Simulation summary

Q: What does HSE06 give for ordered AlP0.5As0.5 in No. 115?
A: The calculated largest spacing between adjacent energy levels near the Fermi level is 1.930 eV and the calculated electronic gap between occupied and empty levels is 1.930 eV.

Task: estimate the PBEsol result for the (1 1 0) surface plane of chalcopyrite CuGaSe2 (13.8-Å-thick slab).
Answer: IP 5.07 eV

Q: What does PBE+D3(BJ) give for the (010) surface of Na6ZnSn2 in C2/m (5.5 Å film) (remark: doubtful: it includes the strain energy of another functional's geometry)?
A: The surface energy γ is 0.43 J m-2.

Q: What does PBEsol give for SnSi2Ge3 in P3m1?
A: The a-axis length is 4.050 Å and the c is 9.949 Å.

In experiments on ZnSnP2 (I-42d), the ionisation energy is 5.2 eV.
Task: estimate the PBEsol result for the (1 1 0) surface plane of chalcopyrite ZnSnP2 in No. 122 (7.9-Å-thick slab).
Answer: IP 5.16 eV

Task: estimate the PBE+D3(BJ) result for TaMoS3Te in No. 156 (remark: doubtful).
Answer: electronic density of states near the Fermi level (within about 0.4 eV) 0.383 states/eV per atom

Q: What does BLYP give for a neutral Nb vacancy in NbSbO5 in No. 9 (supercell size: 28 atoms)?
A: The total spin moment m_s of the cell is 5 μ_B and the max. atomic spin moment m_s is 1.466 μ_B.

Task: estimate the r2SCAN result for a neutral Nb vacancy in BaTaNb2O6 in Amm2 (30-atom cell).
Answer: electronic density of states near the Fermi level (within about 0.4 eV) 0.123 states/eV per atom

Q: What does MS2 give for Na3BP2 in P21/c (remark: doubtful: it includes the strain energy of another functional's geometry)?
A: The formation energy is -0.37 eV atom⁻¹.

Task: estimate the PET-OMAD-S+D3(BJ) (machine-learned potential) result for ordered MoS0.5Se1.5 in No. 31.
Answer: volume 18.1 Å³/atom

Experimentally, Cr3Si (Pm-3n) has a = 4.555 Å (A15).
Q: What does PBE give for Cr3Si in No. 223?
A: The a-axis length is 4.511 Å.

Q: What does PBEsol give for CeHf3O8 in Pm-3m?
A: The low-frequency dielectric constant is 37.4.

Task: estimate the PBE result for the (10-10) surface of Ta2NbC3 in P-3m1 (13.7 Å film).
Answer: electronic density of states near the Fermi level (within about 0.2 eV) 0.309 states/eV per atom

Task: estimate the PBEsol result for In substituting for Sn (site 2 of 3) in SnWO5 in Cm (1 in 6) (remark: doubtful: the cell isn't fully relaxed).
Answer: total spin moment m_s of the cell 1 μ_B and max. atomic spin moment m_s 0.379 μ_B

Q: What does r2SCAN give for a Mg dopant on a Sc site in thortveitite (Sc2Si2O7) (25% Mg doping)?
A: The calculated largest spacing between adjacent energy levels near the Fermi level is 4.918 eV and the calculated electronic gap between occupied and empty levels is 0.000 eV.

Q: What does HSE06 give for NbTa2VSe8 in No. 2 (remark: not the ground state)?
A: The magnetic moment per atom is 0.28 μB/atom.